formula, symmetry, case, functional, remark, result, experiment
CrV₂CN₂, I4/mmm, at the lattice parameters of CrNb₂CN₂, HSE06, doubtful, magnetic moment 0.05 μB per atom, -
triclinic CuWO₄, -, at 1.5 GPa, PBEsol, -, calculated band gap 0.00 eV, "CuWO4 (triclinic, wolframite-related, P-1) at ambient pressure: band gap 2.3 eV (300 K, optical absorption)"
AgAu4Sn, F-43m, -, r2SCAN, -, density of states within about 0.2 eV of the Fermi level 0.521 states/eV per atom, -
La2Y3LuO9, P3m1, -1.2% uniaxial strain along [0001], r2SCAN, -, lattice constant a 3.753 Å; lattice constant c 17.56 Å; density 6.696 g/cm³; mean distance to the nearest neighbour 2.315 Å; shortest distance from O to its first shell of neighbours 2.203 Å; longest distance from O to its first shell of neighbours 3.158 Å, -
Tl2MnSiTe4, I-42m, -, HSE06, -, elastic Debye temperature 133.7 K, -
Ta2MoFe, Fm-3m, -, RPA@r²SCAN, -, formation energy -0.16 eV per atom, -
MoCu₃Se₄, P-43m, -, HSE06, "doubtful: the cells may be in different spin or electronic states, so their differences needn't come from the stated change", elastic constant C11 -135.7 GPa; elastic constant C12 111.5 GPa, -
TiV₅, Cmmm, -, LDA, -, density of states within about 0.2 eV of the Fermi level 1.734 states/eV per atom, -
orthorhombic Sr2Ge, Pnma, on the lattice of Sr2Si, HSE06@PBE, -, calculated band gap 0.85 eV, -
Tl₂MnF₄, I4/mmm, -, r2SCAN, -, hole mass (harmonic mean over directions) 1.202 m_e; largest spin moment on one atom 4.600 μB, -
ordered LuTe₀.₅S₀.₅, R3m, -, PET-OMat-S (machine-learned potential), -, lowest optical phonon at the zone centre (negative if imaginary) 98.75 cm⁻¹, -
C₂H₈IN, C2/m, at 4.5 GPa, HSE06+D3(BJ), -, calculated smallest direct gap 5.905 eV, -
BiVSe₄, C2/m, at the lattice parameters of BiTaSe₄, HSE06+D3(BJ), -, magnetic moment 0.07 μB per atom, -
BaSrTl2I6, R3, "+4.5% uniaxial strain along [0001], other dimensions held", r2SCAN, -, mean distance to the nearest neighbour 3.395 Å; shortest distance from Tl to its first shell of neighbours 3.567 Å; longest distance from Tl to its first shell of neighbours 3.623 Å, -
Sn₂WMoSe₈, P3m1, -, LDA, doubtful: it includes the strain energy of another functional's geometry, formation energy -0.25 eV per atom, -
Ta₂Ge, I4/mmm, -, r2SCAN, -, elastic constant C13 118.6 GPa; elastic constant C33 407.9 GPa; elastic constant C44 84.45 GPa; Poisson's ratio (Hill average) 0.287; longitudinal speed of sound in a polycrystal 4.805 km/s; transverse speed of sound in a polycrystal 2.627 km/s, -
Mo₃Hg, Pm-3n, -, PET-OMat-S (machine-learned potential), -, elastic constant C11 291.5 GPa; elastic constant C12 166.6 GPa; elastic constant C44 -5.61 GPa, -
HgZn₃S₃Te, R3m, +0.8% (0001) biaxial strain, N12, -, volume 22.9 Å³ per atom, -
CoSc₂O, R-3m, -, HSE06, -, bulk modulus 139 GPa, -
TiTaFePt, F-43m, -, r2SCAN, -, formation energy -0.37 eV per atom, -
tetragonal SrMoO₃, -, -, vdW-DF2, -, formation energy -2.78 eV per atom, SrMoO3 (Pm-3m): formation enthalpy -306 kcal/mol (298 K)
Ga₇P₂As₄Sb, R3m, at 4 GPa, HSE06, -, calculated smallest direct gap 0.745 eV, -
C₁₂H₁₀Cl₂ZnN₂O₄, P-1, -, rVV10, -, lowest optical phonon at the zone centre (negative if imaginary) 27.45 cm⁻¹, -
Ni₂InSn₃, P-4m2, -, HSE06, -, density of states within about 0.4 eV of the Fermi level 0.270 states/eV per atom, -
Hf₃TaSiGe, Aem2, -, vdW-DF3-opt2, -, calculated band gap 0.00 eV, -
CrHfF₆, I4/mmm, alternating spin-up and spin-down (001) planes, PBEsol+U, -, magnetic moment 0.00 μB per atom, -
HfRuBr₆, P-31m, -, LDA, -, electron effective mass 1.13 electron masses, -
Au2Al, P63/mmc, -, WC, -, density of states within about 0.2 eV of the Fermi level 0.237 states/eV per atom, -
Hf₂Ir₂CoNiAl₂, P-4m2, uniaxial strain ε = -2% along [100], r2SCAN, -, volume 14.7 Å³ per atom, -
C₃₈H₅₂N₂S₂, P-1, -, HISS, -, calculated smallest direct gap 2.763 eV, -
Hf₄VSSe₉, P3m1, -, r²SCAN+D3(BJ)-ATM, -, density of states within about 0.4 eV of the Fermi level 0.205 states/eV per atom; spin polarisation near the Fermi level 66.40 %; largest spin moment on one atom 1.492 μB, -
Cu₂In₂S₃Te, C2, -, HSE06, -, shortest distance from In to its first shell of neighbours 2.490 Å; longest distance from In to its first shell of neighbours 2.747 Å, -